1. FeCoNi6 (space group P4/mmm): PET-OMat-S (machine-learned potential) (remark: without LO-TO splitting) highest zone-center phonon frequency 275 cm-1
2. Tl2MgZnH6 (space group Fm-3m): GW (G0W0@PBE) calculated smallest direct gap 1.790 eV
3. ordered W0.5Mo0.5 (space group Cmmm), (001) plane strained biaxially by -1%: r2SCAN (remark: doubtful: the k-mesh, or the interpolation on it, may be too coarse) density of states within about 0.2 eV of the Fermi level 0.518 states/eV per atom
4. Ti2PbSnO6 (space group R-3): PBE bulk modulus 90 GPa
5. PbSi4C5 (space group I-4): SevenNet-l3i5 (machine-learned potential) shear modulus (Hill average) 111.2 GPa, Young's modulus (Hill average) 276.6 GPa, elastic constant C11 301.3 GPa, elastic constant C12 103.9 GPa, elastic constant C13 134.4 GPa, elastic constant C33 271.6 GPa
6. InCrO3 (space group R3c): r2SCAN+rVV10 (remark: doubtful: it includes the strain energy of another functional's geometry) formation energy -2.16 eV/atom
7. cinnabar (mercury sulfide) (space group P3_221), -2.25% (10-10) biaxial strain, out-of-plane dimension fixed: GW (G0W0@PBE) calculated band gap 1.72 eV; vs measured: unstrained HgS (α (cinnabar), P3121): band gap 2.03 eV (298 K, direct)
8. germanium (space group Ia-3): LDA volume 20.4 Å³/atom; vs measured: Ge (Fd-3m): volume 22.63 Å³/atom (298 K, diffraction)